Q: What does DFT (PBEsol) give for PbSiC2 in P3m1?
A: The computed direct band gap is 0.785 eV.

Q: What does DFT (PBEsol) give for InScN$_{2}$ in P4/mmm?
A: The computed direct band gap is 0.952 eV.

In experiments on WSe2 (P63/mmc), the smallest direct gap is 1.62 eV (300 K, piezoreflectance).
Q: What does GW (G0W0@PBE) give for 2H-WSe$_{2}$?
A: The computed direct band gap is 1.972 eV.

Measurements on Ga4PAs3 (alloy, F-43m) find a band gap of 1.72 eV (film, photoluminescence).
Task: estimate the PBEsol+D3 result for Ga$_{4}$PAs$_{3}$ in Pm.
Answer: computed direct band gap 0.740 eV

Q: What does HSE06@PBE give for Bi3PO7 in P-1 (on the lattice of Bi3SbO7)?
A: The computed direct band gap is 4.121 eV.

Task: estimate the PW91 result for Al$_{3}$As$_{2}$Sb in P3m1.
Answer: computed direct band gap 0.677 eV

Task: estimate the HSE06@PBE result for Zn$_{2}$Cd$_{2}$S$_{3}$Se in P3m1 (+1.5% biaxial strain in the (0001) plane).
Answer: computed direct band gap 1.774 eV

Task: estimate the HSE06@PBE result for Ga$_{2}$BAs$_{3}$ in Imm2 (-1% biaxial strain in the (010) plane).
Answer: computed direct band gap 1.363 eV

In experiments on unstrained Ga0.25Al0.75As (alloy, F-43m), the smallest direct gap is 2.42 eV (300 K, Schottky barrier photoresponse).
Task: estimate the HSE06@PBE result for Al$_{3}$GaAs$_{4}$ in Pm (+0.75% shear strain between [001] and [100]).
Answer: computed direct band gap 1.748 eV

Q: What does r2SCAN meta-GGA give for Cd4SSe2Te in P3m1?
A: The computed direct band gap is 0.472 eV.

Q: What does DFT (PBE) give for a 2D form of TiHfS$_{2}$Se$_{2}$ (+6% biaxial strain in its plane)?
A: The computed direct band gap is 0.537 eV.

Q: What does DFT (PBEsol) give for ZrHfPb$_{2}$O$_{6}$ in I4/m?
A: The computed direct band gap is 2.224 eV.

Q: What does GW (G0W0@PBE) give for RbMg2AsSe in I-4m2?
A: The computed direct band gap is 1.536 eV.

Q: What does DFT (PBEsol) give for Ga$_{2}$ScYO$_{6}$ in P-3m1 (on the lattice of YScAl2O6)?
A: The computed direct band gap is 3.360 eV.

Task: estimate the HSE06+D3(BJ) result for α-KHF$_{2}$ in I4/mcm.
Answer: computed direct band gap 9.377 eV

Experimentally, unstrained SiO2 (P42/mnm) has an optical gap of 8.75 eV (single crystal, 290 K, optical absorption threshold).
Task: estimate the optB86b-vdW result for alpha-cristobalite SiO$_{2}$ (+3% biaxial strain in the (110) plane, other dimensions held).
Answer: computed direct band gap 5.600 eV

In experiments on unstrained Cd3Se3O10 (P21), the band gap is 4.39 eV (298 K, UV-vis diffuse reflectance).
Q: What does DFT (PBEsol) give for Cd$_{3}$Se$_{3}$O$_{10}$ in P2$_{1}$ (-4.5% biaxial strain in the (010) plane, other dimensions held)?
A: The computed direct band gap is 3.212 eV.

Task: estimate the HSE06@PBE result for Ga$_{2}$InP$_{3}$ in P3m1 (+1.5% biaxial strain in the (0001) plane).
Answer: computed direct band gap 1.695 eV

Task: estimate the DFT (PBE) result for Al$_{2}$ScYN$_{4}$ in Pmm2.
Answer: computed direct band gap 0.937 eV

Q: What does HSE06@PBE give for SiGe$_{3}$C$_{4}$ in P-43m (+3% biaxial strain in the (111) plane, other dimensions held)?
A: The computed direct band gap is 2.355 eV.

In the lab, unstrained Ga0.5In0.5P (alloy, F-43m) shows a band gap of 1.9 eV (298 K, direct, random alloy (disordered Ga/In)).
Q: What does PBE0@PBE give for GaInP$_{2}$ in Cm (-0.75% uniaxial strain along [100])?
A: The computed direct band gap is 2.147 eV.

Measurements on Ga0.75Al0.25As (alloy, F-43m) find a band gap of 1.81 eV (film, 300 K, direct, reflectivity).
Task: estimate the HSE03 result for Ga3AlAs4 in Amm2.
Answer: computed direct band gap 1.078 eV

Q: What does HSE06 hybrid DFT give for Al$_{2}$In$_{2}$As$_{2}$SbP in Pm?
A: The computed direct band gap is 1.034 eV.

Q: What does DFT-LDA give for ZrHf$_{3}$O$_{8}$ in Pmm2 (-1% uniaxial strain along [001])?
A: The computed direct band gap is 4.299 eV.

Task: estimate the r²SCAN+rVV10 result for Ga$_{3}$InSe$_{2}$S$_{2}$ in P3m1.
Answer: computed direct band gap 1.154 eV

Task: estimate the HSE03 result for TaPb$_{2}$ScO$_{6}$ in Amm2 (-2% biaxial strain in the (001) plane).
Answer: computed direct band gap 3.699 eV

Task: estimate the DFT-LDA result for Ga$_{3}$P$_{2}$As in Cc (-3% biaxial strain in the (001) plane, other dimensions held).
Answer: computed direct band gap 1.478 eV

Q: What does PBE+D3(BJ) give for Ag$_{5}$FBr$_{4}$ in I4/mmm (at 1.5 GPa) (remark: doubtful: the gap is so narrow that the bands may be crossed or inverted)?
A: The computed direct band gap is 1.017 eV.

As measured, Zr3N4 (cubic Th3P4 type, I-43d) has a band gap of 1.6 eV (direct; spectroscopy combined with theory, soft X-ray spectroscopy).
Task: estimate the HSE06@PBE result for Zr3N4 in Fd-3m.
Answer: computed direct band gap 1.984 eV

In experiments on CsI (Pm-3m), the band gap is 6.3 eV (B2 (CsCl-type)).
Q: What does HSEsol give for CsCl-type CsI?
A: The computed direct band gap is 4.625 eV.

Task: estimate the DFT-LDA result for Al2PAs in P3m1 (-3% uniaxial strain along [0001], other dimensions held).
Answer: computed direct band gap 1.677 eV

Task: estimate the DFT-LDA result for TiZrSe$_{4}$ in P2$_{1}$/m.
Answer: computed direct band gap 0.177 eV